Task: estimate the HSE result for Lu4V3IrB16 (Pm, #6).
Answer: volume 10 Å³ per atom

Task: estimate the r2SCAN, harmonic result for HfSiOTe3 (Cmmm, #65).
Answer: lowest optical phonon at Γ (negative if imaginary) by r2SCAN 43 cm⁻¹, highest phonon at Γ without the LO shift by r2SCAN 791 cm⁻¹, lowest phonon among the waves that double the cell (negative if imaginary) by r2SCAN 20 cm⁻¹, most imaginary phonon (negative, or 0 if there is none) by r2SCAN 0 cm⁻¹, top of the phonon spectrum by r2SCAN 811 cm⁻¹ and mean phonon frequency by r2SCAN 183 cm⁻¹

Q: What does r2SCAN+D4 give for AuI (Cmcm, #63)?
A: The density is 7.77 g/cm³ and the energy above competing phases is 43 meV/atom.
When AuI (P42/ncm) is measured, the density is 8.25 g/cm³ (293 K, pycnometry).

Task: estimate the r²SCAN result for the (0001) face of Li2ScAg11B4 (P-3m1, #164).
Answer: surface energy 0.6 J/m²

Q: What does r²SCAN give for BeSiAs2 (Pmc21, #26)?
A: The calculated band gap is 0.9 eV.

Q: What does r2SCAN+rVV10 give for YB (R-3m, #166)?
A: The volume is 17 Å³ per atom.

Task: estimate the HSE result for LaCuW2O8 (P-1, #2).
Answer: calculated least direct gap 2.73 eV

Q: What does r2SCAN+rVV10 give for NaSbS2 (C2/c, #15)?
A: The density is 3.77 g/cm³ and the cohesive energy is 3.28 eV/atom.
Experimentally, NaSbS2 (β, NaCl type, high-temperature modification, Fm-3m) has a density of 3.54 g/cm³ (directly measured, not X-ray density).

Q: What does HSE give for HfSe2S (P21/m, #11) (carriers: both)?
A: The complexity factor of the holes in HSE06 is 2.8, the assured complexity factor of the holes in HSE06 is 2.8, the least vertical distance from the holes' band to the next, near its edge, in HSE06 is 0.06 eV, the contrast between the electrons' and the holes' directions in HSE06 is 43.2 and the mean mass of the heavier carrier in HSE06 is 1.47 mₑ.

Q: What does r2SCAN+DMFT at 600 K give for Ba4MnNb3O12 (Im-3m, #229) (double counting: following, bands: r2scan, kelvin: 600)?
A: The resistivity's change with a tenth of the assumed scattering rate is 44 %, the paramagnet's power factor at 600 K by DMFT is 0.3 μW/(cm K²) and the paramagnet's electronic thermal conductivity at 600 K by DMFT is 1.9 W/(m K).

Task: estimate the Boltzmann equation in r2SCAN+rVV10 result for InGa2Se4 (Cc, #9).
Answer: share of the lattice thermal conductivity that is tunnelling between modes at 300 K by the Boltzmann equation in r2SCAN 11.00 %, ratio of the best direction's lattice thermal conductivity to the worst's at 300 K by the Boltzmann equation in r2SCAN 1.21, lattice thermal conductivity in its worst direction at 300 K by the Boltzmann equation in r2SCAN 1.04 W/(m K), mean width of the phonons, as a share of their frequency, at 300 K by the Boltzmann equation in r2SCAN 1.70 % and mean lattice thermal conductivity in r2SCAN with dispersion forces at 300 K 1.18 W/(m K)

Q: What does HSE give for Ag2ZnGeS4 (P-42m, #111)?
A: The calculated least direct gap is 1.73 eV.
As measured, Ag2ZnGeS4 (tetragonal, I-42m) has a band gap of 2.5 eV.

Task: estimate the r2SCAN+rVV10 result for Li2CaSnS4 (I-42m, #121).
Answer: shear modulus 17 GPa and Young's modulus 45 GPa

Q: What does HSE give for CuAuGa2Te4 (Pc, #7)?
A: The calculated least direct gap is 0.92 eV.

Task: estimate the r²SCAN result for ZnSc8Hf4Zr2N15 (I4/m, #87).
Answer: formation energy -2.0 eV per atom

Q: What does Boltzmann equation in PET-OMat, on a structure that the potential relaxed and DFT didn't give for Mg3VO4 (Pm-3m, #221) (temperature: 300)?
A: The mean width of the phonons, as a share of their frequency, at 300 K by the Boltzmann equation in a learned potential is 1.05 %, the share of the lattice thermal conductivity that is tunnelling between modes at 300 K by the Boltzmann equation in a learned potential is 2.06 %, the share of the heat-carrying phonons' scattering that is by four-phonon collisions at 300 K by the Boltzmann equation in a learned potential is 9.8 % and the free path beyond which half of the heat is carried at 300 K by the Boltzmann equation in a learned potential is 45.7 nm.

Task: estimate the r2SCAN+rVV10 result for Hf4Be2GeSiTe2 (Pmm2).
Answer: volume 18 Å³ per atom

Q: What does r²SCAN give for the (111) face of LiCu2S2 (I-42d, #122)?
A: The surface energy is 0.5 J/m².

Q: What does r²SCAN give for Sn2AsTe (R-3m, #166)?
A: The energy above competing phases is 52 meV/atom and the states at Fermi level is 0.56 per eV per atom.

Task: estimate the r²SCAN result for Cu2CdGeSe2S2 (C2, #5).
Answer: magnetic moment 0.0 μB per atom

Task: estimate the r2SCAN+rVV10 result for the (21-31) face of SiClF3 (R3m, #160).
Answer: surface energy 0.1 J/m²

Task: estimate the HSE result for hafnon (HfSiO4) (temperature: 300).
Answer: lattice thermal conductivity along c at 300 K by the Boltzmann equation in HSE06 21.74 W/(m K)
When it is measured, the thermal conductivity is 13.3 W/(m K) (polycrystal, 97.6% dense, 303 K, laser flash and hot disk).

Q: What does r2SCAN+rVV10 give for the (001) surface of Ni5SnTe2 (I4/mmm)?
A: The work function is 4.4 eV.

Task: estimate the r2SCAN+rVV10 result for KCd4P3 (R-3m, #166).
Answer: formation energy -0.3 eV per atom